Computed values

Crystal & Space group & Case & Method & Remark & Result & measured \\
\hline
silicon(IV) oxide (SiO₂) & Ibam, #72 & under uniaxial strain of -1.2% in the [100] direction & GGA-PBEsol & without LO-TO splitting & ω_max(Γ) 1199 cm^-1 & unstrained SiO2 (P42/mnm): highest zone-centre phonon 966.2 cm⁻¹ (Raman) \\
AuGaSe₂ & I-42m, #121 & - & TASK & - & electron effective mass m* 0.53 m₀ & - \\
SrCaN₄ & C2, #5 & +2% axial strain along [010] at fixed cross-section & LAK & - & DOS near E_F (about ±0.2 eV) 0.446 states/eV per atom & - \\
CuInSiS₄ & I-4, #82 & same cell size and shape as CuInSiSe₄ & GGA-PBEsol & doubtful & direction-averaged optical dielectric constant 7.387; static refractive index n(0) averaged over directions 2.718 & - \\